## CaIn2Te4 [I4/m]
DFT-HSE06 results
remark: without LO-TO splitting
highest Γ-point phonon frequency: 194 cm⁻¹

## Ti3Co [Immm]
DFT-r2SCAN results
frequency of the lowest Γ-point optical mode (negative values denote imaginary frequencies): 143.7 cm⁻¹

## rhombohedral LaGaO3 [R-3c], at 10 GPa
MGGAC results
computed band gap: 5.20 eV
expt.: LaGaO3 (Pnma) at ambient pressure: band gap 4.4 eV

## AsTiZr [I4/mmm], at a pressure of 15 GPa
DFT-HSE06 results
N(E) within ~0.2 eV of EF: 0.340 states/eV per atom

## AgEuFTe [P4/nmm]
DFT-PBEsol results
frequency of the lowest Γ-point optical mode (negative values denote imaginary frequencies): 52.90 cm⁻¹

## C2HfNb [R-3m], (11-20) biaxial strain, ε = +3%
DFT-HSE06 results
remark: doubtful: the average over energy may be far from the value at the Fermi level itself, and can even change the other way
N(E) within ~0.2 eV of EF: 0.286 states/eV per atom

## NPt6Zn2 [Fm-3m], cell parameters taken from Ni6Zn2N
rev-vdW-DF2 results
N(E) within ~0.2 eV of EF: 0.484 states/eV per atom

## chalcopyrite AlLiTe2
DFT-HSE06 results
computed lowest direct bandgap: 3.139 eV

## CSc6Sn2 [Fm-3m], cell parameters taken from Sc6Sn2O
DFT-PBEsol results
N(E) within ~0.2 eV of EF: 0.987 states/eV per atom

## BaCrO6SrTa [F-43m], at a pressure of 4 GPa
DFT-HSE06 results
remark: not the ground state
cell length a: 7.907 Å
density: 7.442 g/cc
nearest-neighbor distance averaged over all atoms: 2.138 Å
minimum distance from O to its nearest neighbors: 1.973 Å
longest O bond length in the first coordination shell: 1.981 Å
ΔV/V0: -2.097 %

## AgBaS2ScSe [Cmcm], at a pressure of 1 GPa
DFT-PBEsol results
remark: doubtful
average high-frequency dielectric constant: 8.125
zero-frequency electronic refractive index (directional average): 2.850

## rocksalt HfN, -2.4% uniaxial deformation along [111]
DFT-r2SCAN results
V/N: 11.5 Å^3/atom
expt.: unstrained HfN (Fm-3m): volume 11.53 Å³/atom (diffraction)

## Ti2VSi3 [Amm2], +1.6% biaxial strain in the (100) plane, other dimensions held
DFT-r2SCAN results
nearest-neighbor distance averaged over all atoms: 2.613 Å
minimum distance from Ti to its nearest neighbors: 2.606 Å
longest Ti bond length in the first coordination shell: 2.971 Å

## Ge5SSe3Te [R3m], +0.5% biaxial strain in the (0001) plane
DFT-r2SCAN results
frequency of the lowest Γ-point optical mode (negative values denote imaginary frequencies): 35.21 cm⁻¹

## BiCa2Cd2P2SbSr2 [Cm], cell parameters taken from Sr2Ca2Mg2P2BiSb
DFT-HSE06 results
computed lowest direct bandgap: 0.933 eV

## LaO8ScTa2 [C2], (100) biaxial strain, ε = -2%
r2SCAN+SOC results
V/N: 12.1 Å^3/atom

## CaSr2Zn3 [P4/mmm]
OFR2 results
N(E) within ~0.2 eV of EF: 0.732 states/eV per atom

## AlLaMgPd2 [I-4m2]
DFT-r2SCAN results
formation energy per atom: -0.76 eV atom⁻¹

## h-BN, +3% shear deformation between [1-100] and [0001]
rev-vdW-DF2 results
frequency of the lowest Γ-point optical mode (negative values denote imaginary frequencies): 90.51 cm⁻¹

## ordered Sn0.5Si0.125Ge0.375 [P3m1]
r2SCAN+D3(BJ) results
V/N: 28.0 Å^3/atom

## As4CdWZn2 [I-42m]
DFT-PBEsol results
N(E) within ~0.2 eV of EF: 0.203 states/eV per atom
G_Hill: 15.49 GPa
E_Hill: 43.08 GPa
elastic stiffness coefficient c11: 85.21 GPa
elastic stiffness coefficient c12: 54.64 GPa
elastic stiffness coefficient c13: 56.88 GPa

## C3CrTaTi [Imm2]
DFT-r2SCAN results
net magnetization: 0.39 μB/atom

## Si2TaZr2 [P4/mbm]
PET-OMat-S (machine-learned potential) results
remark: without LO-TO splitting
highest Γ-point phonon frequency: 429 cm⁻¹

## GeK4P4Si [I222], under uniaxial strain of +2% in the [001] direction, other dimensions fixed
DFT-r2SCAN results
frequency of the lowest Γ-point optical mode (negative values denote imaginary frequencies): 77.34 cm⁻¹
average high-frequency dielectric constant: 5.145
zero-frequency electronic refractive index (directional average): 2.268

## FeLiO6Pb2 [R3]
DFT-HSE06 results
remark: doubtful
computed band gap: 1.52 eV

## AlInGa2S4Se2 [P1], +2.4% uniaxial strain along [010]
DFT-PBEsol results
remark: without LO-TO splitting
highest Γ-point phonon frequency: 424 cm⁻¹

## S5SeSn3 [P31m]
DFT (LDA) results
remark: doubtful: it includes the strain energy of another functional's geometry
formation energy per atom: -0.47 eV atom⁻¹

## Nb6Cr [C2/m], -1% uniaxial strain along [100]
r2SCAN+rVV10 results
V/N: 16.9 Å^3/atom

## Mg3ZnHg2O6 [Pm]
DFT-r2SCAN results
remark: doubtful
electron band mass: 0.39 m_0

## Co6Sn3TiZr2 [Immm]
rVV10 results
N(E) within ~0.4 eV of EF: 0.420 states/eV per atom
spin polarisation near the Fermi level: 21.01 %
largest on-site spin moment: 1.066 Bohr magnetons

## AuCsS3 [C2/c]
DFT-r2SCAN results
remark: doubtful
electron band mass: 1.01 m_0

## AuHfMg2 [F-43m]
LDA (VWN) results
computed band gap: 0.00 eV